Simulation summary

ZrPt2S2Se4 (space group C2/m) by HSE06 (remark: doubtful: it includes the strain energy of another functional's geometry) -> energy of formation -0.77 eV per atom
YSc2Au3 (space group P4/mmm) by HSE06 (remark: doubtful: it includes the strain energy of another functional's geometry) -> energy of formation -0.86 eV per atom
In7As2Sb5 (space group R3m) by r²SCAN -> energy of formation -0.26 eV per atom
RuW2N3 (space group R32) by HSE06 (remark: doubtful: it includes the strain energy of another functional's geometry) -> energy of formation 0.20 eV per atom
Pb2HgSnS4 (space group Pmm2) by PET-OMAD-S (machine-learned potential) -> energy of formation -0.40 eV per atom
BeZnSe2 (space group Cm) by SG4 (remark: doubtful: it includes the strain energy of another functional's geometry) -> energy of formation -0.67 eV per atom
TlIn3H4Te4 (space group P1) by vdW-DF-cx (remark: doubtful: it includes the strain energy of another functional's geometry) -> energy of formation -0.11 eV per atom
La2O2S (space group Pnnm) by MACE-MPA-0 (machine-learned potential) (remark: doubtful) -> energy of formation -3.21 eV per atom [experiment: La2O2S (P-3m1): formation enthalpy = -1724 kJ/mol (powder, average of compiled experimental values)]